DFT-PBEsol predicts that RhSn2 in Fm-3m has a volume per atom of 21.0 Å³/atom. In the lab, RhSn2 (I4/mcm) shows a volume of 19.25 Å³/atom (diffraction).

DFT-r2SCAN gives PdPtCl6 in R-3 a volume per atom of 21.6 Å³/atom.

DFT-HSE06 predicts that NbLiCu4 in F-43m has a volume per atom of 13.4 Å³/atom.

MACE-MPA-0 (machine-learned potential) predicts that Cu2Ni3Sn2 in R-3m has a volume per atom of 14.4 Å³/atom.

PET-OMat-S+D3(BJ) (machine-learned potential) predicts that In3AlAs4 in R3m has a volume per atom of 27.0 Å³/atom.

DFT-PBEsol gives rhombohedral BiAlO3 a volume per atom of 11.0 Å³/atom.

DFT-r2SCAN gives HfZnAl2 in I4/mmm a volume per atom of 17.1 Å³/atom.

DFT-PBEsol gives SrCaBi2O6 in R3 (-2.25% biaxial strain in the (10-10) plane) a volume per atom of 14.7 Å³/atom.

GFN1-xTB (tight binding) predicts that Ge2C in I-4m2 has a volume per atom of 16.1 Å³/atom.

BEEF-vdW predicts that MoNi2Ru in P4/mmm has a volume per atom of 13.0 Å³/atom.

DFT-HSE06 predicts that CsRbBr2F2 in I4mm has a volume per atom of 29.9 Å³/atom.

HISS gives Mg3Si2 in P4/mbm a volume per atom of 19.0 Å³/atom.

DFT-HSE06 gives HfNb2Al in P4/mmm a volume per atom of 18.5 Å³/atom.

optB86b-vdW predicts that LaPd2Sn in R-3m has a volume per atom of 21.9 Å³/atom.

DFT (LDA) gives LaAlIn2O6 in R-3 a volume per atom of 13.4 Å³/atom.

SevenNet-l3i5+D3(BJ) (machine-learned potential) predicts that RbN3 in P4/mmm has a volume per atom of 19.6 Å³/atom.

DFT-r2SCAN predicts that GaPbIO6 in P312 (+1% biaxial strain in the (0001) plane) has a volume per atom of 14.0 Å³/atom.

DFT-HSE06 predicts that Tl2Se in P-3m1 has a volume per atom of 34.9 Å³/atom.

DFT-HSE06 predicts that Zn4SSeTe2 in R3m has a volume per atom of 25.2 Å³/atom.

vdW-DF3-opt1 gives Si3O4 in P21/c a volume per atom of 9.8 Å³/atom.

r2SCAN+SOC predicts that Ga3AlAs2Sb2 in R3m has a volume per atom of 25.9 Å³/atom.

DFT-PBEsol gives HgPb3Se3Te in R3m (at 4 GPa) a volume per atom of 24.8 Å³/atom.

DFT-PBEsol predicts that Cs2La2SSe3 in P3m1 (+0.75% biaxial strain in the (0001) plane) has a volume per atom of 34.2 Å³/atom.

DFT-PBEsol predicts that SnSi5 in I-4m2 has a volume per atom of 22.1 Å³/atom.

MACE-MPA-0 (machine-learned potential) predicts that YCuMo2O8 in P-1 has a volume per atom of 13.4 Å³/atom. Measurements on YCuMo2O8 (Pbca) find a volume of 14.91 Å³/atom (diffraction).

DFT-r2SCAN predicts that Ca4Cu3AuGa2 in Cm (+1% biaxial strain in the (001) plane) has a volume per atom of 21.4 Å³/atom.

TPSSh predicts that ScRhTe in F-43m (+0.75% biaxial strain in the (001) plane) has a volume per atom of 20.6 Å³/atom.

DFT-PBEsol predicts that OsGe in P213 has a volume per atom of 14.5 Å³/atom.

PET-OMAD-S (machine-learned potential) gives CaAg2In in P4/mmm a volume per atom of 21.4 Å³/atom.

DFT-HSE06 gives Ti2ZnN MAX phase (-2.4% uniaxial strain along [1-100]) a volume per atom of 12.8 Å³/atom.

DFT-r2SCAN predicts that SrCaTi2O6 in Imm2 has a volume per atom of 11.6 Å³/atom.

DFT-HSE06 predicts that BSi2P in I-42d (at 6 GPa) has a volume per atom of 14.5 Å³/atom.